In the lab, Co2Si (Pnma) shows a volume of 10.89 Å³/atom (diffraction). We ran r2SCAN+rVV10 on orthorhombic Co₂Si and found that its cell volume per atom is 10.4 A^3/atom.

When ZnSO4·7H2O (P212121) is calculated with r2SCAN meta-GGA, the cell volume per atom is 8.8 A^3/atom.

Measurements on NbI5 (phase not stated) find a formation enthalpy of -268.6 kJ/mol (298 K). We ran DFT-LDA on triclinic NbI₅ (P-1, #2) and found that its ΔH_f is -0.42 eV per atom.

Experimentally, BaIrO3 (3C) has a Debye temperature of 335 K (calorimetric, low-temperature specific heat). When cubic BaIrO₃ (Pm-3m, #221) is calculated with DFT (PBE), the sound velocity, longitudinal is 5.09 km/s, the transverse speed of sound is 2.54 km/s and the θ_Debye is 357 K.

Measurements on CsBi3Se5 (Pnma) find a = 22.74, b = 4.171, c = 12.472 Å (293 K, diffraction, on the paper's own axes). We ran DFT-LDA on orthorhombic CsBi₃Se₅ (Pnma, #62) and found that its cell length a is 22.061 angstrom, its cell length b is 4.096 angstrom and its unit-cell parameter c is 12.244 angstrom.

When Y3Sc2Al3O12 (Ia-3d) is measured, a = 12.271 Å (garnet). We ran HSE06 hybrid DFT on cubic Y₃Sc₂Al₃O₁₂ (Ia-3d, #230) and found that its cell length a is 12.316 angstrom.

We ran r2SCAN+D3 on inverse spinel NiFe₂O₄ (Imma, #74) (remark: D3 may have made this false; the highest of several in any direction; with HSE06's ε∞) and found that its wavenumber of the LO mode at the zone centre is 711 cm^-1.

When orthorhombic SnSe (Pnma, #62) is calculated with revPBE+D3, the C33 is 49.1 GPa, the C44 is 52.0 GPa and the C66 is 20.0 GPa.